Computed values

β-TiBr3, biaxially strained by +1.2% in the (0001) plane
functional: DFT (LDA)
calculated band gap: 0.0 eV

marcasite-type RuSb2
functional: DFT (r2SCAN)
lattice constant a: 5.976 Å
lattice constant b: 6.715 Å
lattice constant c: 3.214 Å
density: 8.875 g/cm³
mean distance to the nearest neighbour: 2.643 Å
shortest distance from Ru to its first shell of neighbours: 2.643 Å
experiment: a = 5.951, b = 6.674, c = 3.179 Å (diffraction, on the paper's own axes), density 9.18 g/cm³ (loellingite, 298 K)

GeBiSbSe4 (I-4m2)
functional: DFT-PBE
volume: 28 Å³/atom

ZrTaN2 (P-6m2), -2.25% uniaxial strain along [11-20]
functional: DFT (LDA)
volume: 11 Å³/atom

Ti2LaNaO6 (Amm2), +5.4% shear deformation between [010] and [001]
functional: DFT-PBE
mean distance to the nearest neighbour: 2.028 Å
shortest distance from Ti to its first shell of neighbours: 1.844 Å
longest distance from Ti to its first shell of neighbours: 2.188 Å

SnSSe (P21/m), biaxially strained by +1.6% in the (100) plane
functional: MACE-MPA-0+D3(BJ) (machine-learned potential)
energy relative to the unstrained cell: 5.151 meV/atom
mean in-plane stress, positive in tension: 2.084 GPa

GeTiO3 (R-3), biaxially strained by -1% in the (0001) plane
functional: HSEsol
calculated band gap: 2.0 eV

TiZrPb2O6 (P4mm)
functional: SevenNet-l3i5 (machine-learned potential)
volume: 14 Å³/atom

GeSi5N8 (R-3m), P = 3 GPa
functional: GFN1-xTB (tight binding)
electron effective mass: 0.38 m_e

Ru2ZrBa3O9 (P-3m1)
functional: DFT (r2SCAN)
magnetic moment: 0.3 μB/atom

pyrite-type SiO2, P = 8 GPa
functional: BKS (force field)
volume: 7 Å³/atom
experiment: SiO2 (P3221) at ambient pressure: volume 13.03 Å³/atom (diffraction)

NiAgLiF4 (P4122)
functional: PBE+U
largest spin moment on one atom: 1.830 μB

PdNiGeSi (Pm), -2% uniaxial strain along [100]
functional: DFT-PBEsol
volume: 14 Å³/atom

InAg (P-6m2)
functional: DFT-PBE
remark: without LO-TO splitting
highest zone-center phonon: 142 cm-1

ZnMgO2 (P3m1), +3% equibiaxial strain in (0001), other strain components zero
functional: DFT-PBEsol
remark: doubtful
hole mass (harmonic mean over directions): 0.690 m_e

HgSbSeS2, nanosheet, +1.6% equibiaxial in-plane strain
functional: GLLB-SC
calculated band gap: 2.3 eV

BiSbSe2Te (R3m)
functional: r2SCAN+D3(BJ)
calculated band gap: 0.6 eV
experiment: BiSbSe2Te (tetradymite solid solution, R-3m): band gap 0.3 eV (77 K, scanning tunneling spectroscopy)

AlAgS2 (P3m1), under uniaxial strain of +2% in the [1-100] direction
functional: AM05
volume: 18 Å³/atom
experiment: unstrained AlAgS2 (P3m1): volume 18.14 Å³/atom (diffraction)

Mn2SeTe (P2/m), under uniaxial strain of +3% in the [001] direction
functional: PET-OMat-S (machine-learned potential)
volume: 23 Å³/atom

Sn3Co14Nd2 (R3m)
functional: DFT-PBE
formation energy: -0.1 eV/atom

zinc-blende SiGe
functional: DFT (r2SCAN)
remark: without LO-TO splitting
highest zone-center phonon: 416 cm-1
experiment: Si0.5Ge0.5 (diamond-type random alloy, Fd-3m): highest zone-centre phonon 490 cm⁻¹ (film, 300 K, Raman scattering)

CrTiC2 (P4/mmm)
functional: DFT-PBEsol
density of states within about 0.4 eV of the Fermi level: 0.668 states/eV per atom
spin polarisation near the Fermi level: 40.26 %
largest spin moment on one atom: 1.276 μB

Ga4InYN6 (Cm)
functional: SevenNet-l3i5 (machine-learned potential)
volume: 13 Å³/atom

ZnCdS2 (R3m)
functional: DFT (LDA)
volume: 21 Å³/atom